We ran DFT-HSE06 on Y3Lu3Ru4Ni2 in I4/mmm and found that its volume per atom is 18.8 Å^3/atom.

When FePtNi2 in Pm is calculated with MACE-MPA-0 (machine-learned potential), the volume per atom is 12.6 Å^3/atom.

When MoMnAs in F-43m is calculated with DFT-r2SCAN, the volume per atom is 14.7 Å^3/atom.

When RhNi3Si2 in Pmc21 is calculated with PET-OMat-S (machine-learned potential), the volume per atom is 11.8 Å^3/atom.

We ran SOGGA11 on HfTiZnN in Cmcm and found that its volume per atom is 14.3 Å^3/atom.

When InGa2AlAs4 in C2 is calculated with DFT-r2SCAN, the volume per atom is 24.1 Å^3/atom.

When CaSnO3 in R-3 is calculated with r2SCAN+rVV10+SOC, the volume per atom is 13.2 Å^3/atom. Experiment gives it a volume of 13.29 Å³/atom (diffraction).

When LaSmN2 in #123 is calculated with DFT-HSE06 (remark: doubtful: the run may have ended in a false, metastable or unconverged electronic or spin state), the volume per atom is 17.5 Å^3/atom.

We ran DFT-HSE06 on Ba3SiS4O in #160 and found that its volume per atom is 28.0 Å^3/atom.

We ran PET-OMat-S (machine-learned potential) on Ta4VSi in #38 and found that its volume per atom is 16.6 Å^3/atom.

We ran DFT-PBEsol on Cs3K2RbS6 in #44 and found that its volume per atom is 37.6 Å^3/atom.

When RuAl12 in #204 is calculated with DFT-r2SCAN, the volume per atom is 16.0 Å^3/atom.

We ran DFT-r2SCAN on Nb5Mn in #123 and found that its volume per atom is 16.7 Å^3/atom.

When AgAlTeSe in #24 is calculated with PET-OMat-S+D3(BJ) (machine-learned potential), the volume per atom is 27.0 Å^3/atom.

When Sr2Au3Ga6 in #189 is calculated with DFT-r2SCAN, the volume per atom is 21.3 Å^3/atom.

When Rh2Sn in #62 is calculated with DFT-HSE06, the volume per atom is 15.5 Å^3/atom. In the lab, it shows a volume of 15.94 Å³/atom (diffraction).

We ran DFT-r2SCAN on MnCu3Al4 in #123 and found that its volume per atom is 13.1 Å^3/atom.

We ran DFT-r2SCAN on Y3Sc2GaSe6 in #8 and found that its volume per atom is 23.1 Å^3/atom.

When CuGaSi2O6 in R3 is calculated with DFT-PBEsol, the volume per atom is 8.9 Å^3/atom.

When Ca2Hf3O8 in #12 is calculated with MACE-MPA-0 (machine-learned potential), the volume per atom is 14.4 Å^3/atom.

We ran DFT (LDA) on Cu2ICl in P-4m2 and found that its volume per atom is 21.9 Å^3/atom.

When BaPt2GeBi in P21/m is calculated with DFT-r2SCAN, the volume per atom is 23.5 Å^3/atom.

We ran r2SCAN+rVV10 on Ni3Si in #139 and found that its volume per atom is 10.4 Å^3/atom.

When Fe2Al in #139 is calculated with SevenNet-l3i5 (machine-learned potential), the volume per atom is 12.3 Å^3/atom.

When MgAg2SiS4 in #121 is calculated with r2SCAN+D3(BJ), the volume per atom is 21.3 Å^3/atom.

We ran DFT-r2SCAN on SrCa4O5 in #12 and found that its volume per atom is 14.5 Å^3/atom.

We ran DFT-r2SCAN on NiAs-type PdTe and found that its volume per atom is 21.8 Å^3/atom. As measured, it has a volume of 21.17 Å³/atom (diffraction).

We ran DFT-r2SCAN on Cu6SeS3Cl4 in #146 and found that its volume per atom is 20.8 Å^3/atom.

We ran HISS on Ni6Au2Sn4BiSb in #1 and found that its volume per atom is 17.2 Å^3/atom.

We ran DFT-PBEsol on Sr2Cu3O5 in #65 and found that its volume per atom is 12.9 Å^3/atom.

When AuAg in #74 is calculated with MACE-MPA-0 (machine-learned potential), the volume per atom is 18.0 Å^3/atom.

We ran DFT-PBEsol on LaRu2GeN in #63 and found that its volume per atom is 15.9 Å^3/atom.